First-principles data

formula & symmetry & system & functional & remark & calculated E$_{gap}$ [eV] & experimental value \\
\hline
ordered Hf$_{0.5}$Zr$_{0.5}$S$_2$ & #10 & isolated sheet, 1 ML & LDA (VWN) & - & 0.95 & - \\
CoOsSb$_4$ & #10 & (110) facet, 5.6 Å thick & PBEsol & - & 0.00 & - \\
Ga4TeS3 & P3m1 & - & PBE+D3 & doubtful: the gap is so narrow that the bands may be crossed or inverted & 0.14 & - \\
rutile HfO$_2$ & - & (001) facet, 6.4 Å thick & HSE03 & - & 5.39 & bulk HfO2 (phase not stated): band gap = 5.8 eV \\
NaBiO2 & C2/c & (001) surface, 9.6 Å film & HSE06@PBE & - & 2.97 & - \\
SnBaGe$_2$ & #63 & (001) facet, 10.4 Å thick & LDA & - & 0.00 & - \\
Ba2ZnO3 & C2/c & (001) surface, 12.4 Å film & revTPSS & - & 2.59 & - \\
In4AlAs5 & Cm & (010) surface, 4.3 Å film & HSE06 & - & 2.30 & - \\
akimotoite (MgSiO$_3$) & #148 & (11$\bar{2}$0) facet, 7.1 Å thick & HSE06@PBE & - & 5.42 & bulk MgSiO3 (enstatite, Pbca): band gap = 8.8 eV (300 K, normal-incidence specular reflectance) \\
AlBN$_2$ & #156 & (11$\bar{2}$0) facet, 7.1 Å thick & HSE06@PBE & - & 3.68 & - \\
Mg6SiGe2 & Immm & - & HSE06@PBE & - & 0.54 & - \\
CdSb & #61 & (001) facet, 8.5 Å thick & r2SCAN & - & 0.88 & bulk CdSb (Pbca): band gap = 0.46 eV \\
chalcopyrite GaAgS$_2$ & #122 & (110) facet, 8.2 Å thick & PBEsol & - & 1.56 & bulk GaAgS2 (I-42d): band gap = 2.67 eV \\
ordered Mg$_{0.5}$Zn$_{0.5}$S & #160 & (11$\bar{2}$0) facet, 5.8 Å thick & PBE & - & 2.84 & - \\
ordered Ge$_{0.5}$Si$_{0.5}$O$_2$ & #4 & (100) facet, 8.8 Å thick & RPBE & - & 1.48 & - \\
ordered CuI$_{0.5}$Br$_{0.5}$ & #115 & - & PBE0 & - & 3.10 & - \\
InC & #194 & (0001) facet, 5.0 Å thick & revPBE+D3(BJ) & - & 0.00 & - \\
CdCl$_2$ & #166 & isolated sheet, layer count 3 & HSE06@PBE & - & 4.94 & bulk CdCl2 (R-3m): band gap = 6.4 eV (single crystal, near-normal-incidence reflectance) \\
zinc-blende InAs & F-43m & (110) surface, 12.9 Å film & HSE06 & - & 1.24 & bulk InAs (F-43m): band gap = 0.35 eV (bulk) \\
SbAs & #160 & (11$\bar{2}$0) facet, 4.0 Å thick & PBE & - & 0.00 & bulk SbAs (R3m): band gap = 0 eV (metallic, no gap) \\
LiFeAs & P4/nmm & (100) surface, 5.6 Å film & PBEsol & doubtful & 0.00 & - \\
GaInO3 & Cm & - & PBEsol & - & 1.40 & GaInO3 (β-Ga2O3 type, C2/m): band gap = 3.3 eV (approximate) \\
MgBC & #187 & - & PBE & - & 0.00 & - \\
Cd$_2$MgSeTe$_2$ & #156 & (11$\bar{2}$0) facet, 4.5 Å thick & PBEsol+D3 & - & 2.48 & - \\